Calculated properties

crystal  space group  case  functional  remark  result  experiment
AlB7N8  No. 156  -0.5% biaxial strain in the (0001) plane  HSE06 hybrid DFT  -  calculated smallest direct gap 6.096 eV  -
TiGe3C4  P3m1  -  DFT (PBEsol)  -  mean electron mass 0.68 m_e  -
Ba2Sr2AsSbI2  No. 10  -  r2SCAN+D3(BJ)-ATM  -  hole mass (harmonic mean over directions) 0.715 m_e  -
strontium arsenide  No. 164  -  DFT (PBEsol)  doubtful  mean electronic relative permittivity 8.929; long-wavelength refractive index (mean over directions) 2.988  -
NbNiPt  No. 15  +1.5% biaxial strain in the (001) plane  PET-MAD-S 1.6 (machine-learned potential)  -  lowest optical phonon at the zone centre (negative if imaginary) 91.36 cm⁻¹  -
Lu3As2Bi  No. 164  -  HSE06 hybrid DFT  -  density of states within about 0.2 eV of the Fermi level 0.151 states/eV per atom  -
aluminum arsenide  -  -  r2SCAN meta-GGA  -  mean lattice thermal conductivity at 300 K 102.8 W/(m K); mean lattice thermal conductivity at 300 K with a single isotope of each element 102.8 W/(m K)  thermal conductivity 91 W/(m K) (zincblende, 298 K)
TeO3  R-3c  -3% biaxial strain in the (11-20) plane  DFT (PBEsol)  -  volume 11.1 Å³/atom  unstrained TeO3 (R-3c): volume 11.27 Å³/atom (diffraction)
ZnSeF  No. 5  +0.8% biaxial strain in the (001) plane  MACE-MPA-0+D3(BJ) (machine-learned potential)  without LO-TO splitting  top optical phonon 430 cm-1  -
HfTi3C4  No. 221  -  DFT-LDA  -  volume 10.3 Å³/atom  -
WPtCuZn  No. 216  -  DFT (PBEsol)  -  volume 14.1 Å³/atom  -
Ga3AlBi3As  No. 6  on the lattice of Ga3AlSb3As  MACE-MPA-0 (machine-learned potential)  without LO-TO splitting  top optical phonon 334 cm-1  -
post-perovskite MgGeO3  Cmcm  -1% biaxial strain in the (100) plane  DFT (PBEsol)  without LO-TO splitting  top optical phonon 750 cm-1  unstrained MgGeO3 (R-3): highest zone-centre phonon 722 cm⁻¹ (powder, Raman and infrared spectroscopy)
Li2Na2SeTe  P4mm  -  r2SCAN meta-GGA  doubtful  hole mass (harmonic mean over directions) 0.628 m_e  -
Ti3Mo2Ge3C8  No. 156  -  DFT-LDA  doubtful: it includes the strain energy of another functional's geometry  energy of formation 0.33 eV/atom  -
Ga2AlNP2  No. 44  -2% biaxial strain in the (001) plane  DFT-LDA  -  volume 15.9 Å³/atom  -